Calculated properties

Formula; Symmetry; Theory; Mean atomic volume [Å3/atom]; measured
GaTiO3; R3c; r2SCAN meta-GGA; 10; -
IrCo4Pt; P-3m1; DFT (PBEsol); 12; -
In2Ca4O; I41/amd; DFT (PBEsol); 23; -
Ba2Cu2SSe2; P-1; HSE06 hybrid DFT; 25; -
Zn5MgBe2S8; Amm2; HSE06 hybrid DFT; 19; -
rutile vanadium(IV) oxide; -; PET-OMat-S (machine-learned potential); 10; volume = 9.77 Å³/atom (diffraction)
InTi2; Cmcm; r2SCAN meta-GGA; 18; -
W3VN4; Imm2; r2SCAN meta-GGA; 10; -
Cd3Se2Te; I-4m2; Stillinger-Weber (force field); 30; -
Tl3Ti4Ta; Cmmm; PET-OMat-S (machine-learned potential); 19; -
CuYSrSTe2; Cmcm; DFT (PBEsol); 25; -
In4B4P2Sb3As3; Fmm2; r2SCAN meta-GGA; 22; -
MgPdO3; R-3; LDA+U; 10; -
Ga2Cu4AuAgTe8; Imm2; DFT (PBEsol); 27; -
delafossite AgAlO2; R-3m; r2SCAN meta-GGA; 11; AgAlO2 (P63/mmc): volume = 11.09 Å³/atom (diffraction)
Hf2S3; C2/m; DFT (PBEsol); 19; -
Cr3KCs2Te6; C2/m; r2SCAN meta-GGA; 32; -
SnZrSe4; C2/m; rev-vdW-DF2; 26; -
In2La4O; I4/mmm; DFT (PBEsol); 29; -
PbSnMnZr6; P-6; r2SCAN meta-GGA; 22; -
RuRhAl2; P4/mmm; r2SCAN meta-GGA; 13; -
BiSeBr (bismuth selenide bromide); P63mc; HSE06+D3; 32; -
Zr3Rh2PdAlIn2; Amm2; r2SCAN meta-GGA; 19; -
SnNi4Pd4Ge3; Fmm2; MACE-MPA-0 (machine-learned potential); 15; -